First-principles data

Calculations on CdC2Se2 [Pc, no. 7] with PBEsol yield a lattice parameter a of 5.318 Å, a cell length b of 4.625 Å, a cell parameter along the c axis of 7.027 Å, a density of 5.782 g/cc, a mean distance to the closest neighbouring atom of 1.846 Å and a lattice parameter β (conventional cell) of 102.0 degrees. Calculations on Zr2Ge2TeO [P4mm, no. 99] (at 5 gigapascals) with PBE yield a lattice parameter a of 3.489 Å, a cell parameter along the c axis of 8.910 Å, a density of 7.214 g/cc, a mean distance to the closest neighbouring atom of 2.603 Å, a minimum distance from Zr to its nearest neighbors of 2.506 Å and a largest Zr–ligand distance in the first coordination shell of 2.875 Å. With r2SCAN, we obtain for delafossite RhCuO2 [R-3m, no. 166] (uniaxial [1-100] strain of -0.8%) a lattice parameter a of 3.073 Å, a cell parameter along the c axis of 17.11 Å, a density of 7.033 g/cc, a mean distance to the closest neighbouring atom of 1.887 Å, a minimum distance from Cu to its nearest neighbors of 1.834 Å and a largest Cu–ligand distance in the first coordination shell of 1.834 Å. In the lab, unstrained RhCuO2 (R-3m) shows a = 3.08, c = 17.09 Å. With PBE, we obtain for MnCrO4 [Cmmm, no. 65] (uniaxial [001] strain of +2.4%) a lattice parameter a of 6.241 Å, a cell length b of 6.243 Å, a cell parameter along the c axis of 2.959 Å, a density of 4.923 g/cc, a mean distance to the closest neighbouring atom of 1.907 Å and a minimum distance from O to its nearest neighbors of 1.906 Å. Calculations on TlNiVO4 [Pnma] with PBE+U yield a lattice parameter a of 9.342 Å, a cell length b of 3.080 Å and a cell parameter along the c axis of 10.97 Å. With PBE, we obtain for zinc-blende FeN [F-43m] (at 12 GPa) (remark: doubtful) a lattice parameter a of 4.193 Å, a density of 6.293 g/cc, a mean distance to the closest neighbouring atom of 1.816 Å, a minimum distance from Fe to its nearest neighbors of 1.816 Å, a largest Fe–ligand distance in the first coordination shell of 1.816 Å and a ΔV/V0 of -3.966 %. Experiment gives FeN (γ″, zincblende, F-43m) at ambient pressure a = 4.33 Å. Calculations on GaAlCo2Ag2O6 [Pmm2, no. 25] (without spin polarization) with PBE yield a lattice parameter a of 3.294 Å, a cell length b of 3.811 Å, a cell parameter along the c axis of 10.94 Å, a density of 6.366 g/cc and a mean distance to the closest neighbouring atom of 1.989 Å. Calculations on SnSi4C5 [P3m1, no. 156] (biaxially strained by +0.75% in the (0001) plane) with PBEsol yield a lattice parameter a of 3.203 Å, a cell parameter along the c axis of 13.04 Å, a density of 4.173 g/cc, a mean distance to the closest neighbouring atom of 1.907 Å, a minimum distance from Sn to its nearest neighbors of 2.057 Å and a largest Sn–ligand distance in the first coordination shell of 2.189 Å. Calculations on Si3CGe2 [P3m1, no. 156] with PBEsol yield a lattice parameter a of 3.634 Å, a cell parameter along the c axis of 9.080 Å, a density of 3.862 g/cc, a mean distance to the closest neighbouring atom of 2.146 Å, a minimum distance from Ge to its nearest neighbors of 2.301 Å and a largest Ge–ligand distance in the first coordination shell of 2.378 Å. Calculations on Ni2Co2GeSi3 [Pm, no. 6] (biaxially strained by +0.8% in the (001) plane) with PBE yield a lattice parameter a of 5.313 Å, a cell length b of 3.242 Å, a cell parameter along the c axis of 5.807 Å, a density of 6.510 g/cc, a mean distance to the closest neighbouring atom of 2.302 Å and a minimum distance from Si to its nearest neighbors of 2.275 Å. With PBEsol, we obtain for GaIn2Sb3 [P3m1, no. 156] (uniaxial [0001] strain of -3%) a lattice parameter a of 4.552 Å, a cell parameter along the c axis of 10.75 Å, a density of 5.723 g/cc, a mean distance to the closest neighbouring atom of 2.719 Å, a minimum distance from In to its nearest neighbors of 2.780 Å and a largest In–ligand distance in the first coordination shell of 2.788 Å. Calculations on Hf2SnGeO8 [Immm] (at 10 GPa) with PBEsol yield a lattice parameter a of 6.191 Å, a cell length b of 6.556 Å, a cell parameter along the c axis of 6.602 Å, a density of 8.382 g/cc, a mean distance to the closest neighbouring atom of 1.944 Å and a minimum distance from Sn to its nearest neighbors of 1.978 Å.